Calculated properties

rock-salt LaSb (space group #225), biaxial ε_∥ = +1.5%, (001) plane by revPBE+D3(BJ)-ATM => lowest optical phonon at the zone centre (negative if imaginary) 116.0 cm⁻¹
hexagonal B3C3La3V2 (space group #176) by GGA-PBE => magnetic moment 0.00 μB/atom
tetragonal N2OZr2 (space group #139), pressurized to 4.5 GPa by GGA-PBEsol => calculated band gap 1.57 eV
Hf6NiSb2 (space group P-62m), -1% biaxial strain in the (0001) plane by rSCAN => density of states within about 0.2 eV of the Fermi level 0.563 states/eV per atom
tetragonal IrNiO6Sr2 (space group #87) by GGA-PBE => largest spin moment on one atom 1.699 μB
monoclinic Se2SnTe2Zn3 (space group #6) by rev-vdW-DF2 => volume 24.1 Å³/atom
rhombohedral GaInO3 (space group #160) by GGA-PBE (remark: doubtful) => density of states within about 0.2 eV of the Fermi level 0.089 states/eV per atom
BaSrZn2Ge2 (space group P-6m2) by GGA-PBE => density of states within about 0.2 eV of the Fermi level 0.356 states/eV per atom, shear modulus (Hill average) 29.00 GPa, Young's modulus (Hill average) 70.19 GPa, elastic constant C11 95.40 GPa, elastic constant C12 26.54 GPa, elastic constant C13 13.92 GPa
Ba2CaWO6 (space group I4/m) by DFT-LDA (remark: doubtful) => hole mass (harmonic mean over directions) 5.815 m_e
tetragonal Al2Cu (space group #139) by r²SCAN => elastic constant C33 161.9 GPa, elastic constant C44 15.91 GPa, Poisson's ratio (Hill average) 0.388, longitudinal speed of sound in a polycrystal 5.655 km/s, transverse speed of sound in a polycrystal 2.421 km/s, elastic Debye temperature 336.6 K [expt.: Al2Cu (I4/mcm): Poisson's ratio 0.34, Debye temperature 402 K (single crystal, from elastic constants, pulse-echo-overlap elastic constants at 4.2 K)]
tetragonal Ge2HfO6Ti (space group #107), pressurized to 6 GPa by r²SCAN => hole mass (harmonic mean over directions) 0.628 m_e
monoclinic GePt4Si3 (space group #6), uniaxial strain ε = -2.4% along [100] by GGA-PBEsol => lattice constant a 5.495 Å, lattice constant b 3.664 Å, lattice constant c 6.002 Å, density 12.88 g/cm³, mean distance to the nearest neighbour 2.421 Å, shortest distance from Ge to its first shell of neighbours 2.491 Å
BrCaH, 2D slab by PBE+SOC => hole mass (harmonic mean over directions) 2.761 m_e
trigonal CdHgSe2 (space group #156) by GGA-PBE => lattice constant a 4.405 Å, lattice constant c 7.193 Å, density 6.468 g/cm³, mean distance to the nearest neighbour 2.692 Å, shortest distance from Cd to its first shell of neighbours 2.685 Å, longest distance from Cd to its first shell of neighbours 2.691 Å
CuSbBr2I2 (space group P2/m), at 1.5 GPa by MACE-MPA-0+D3(BJ) (machine-learned potential) => volume 29.1 Å³/atom
tetragonal AuFePd6 (space group #123), biaxial ε_∥ = +0.5%, (110) plane by EAM (force field) => volume 14.7 Å³/atom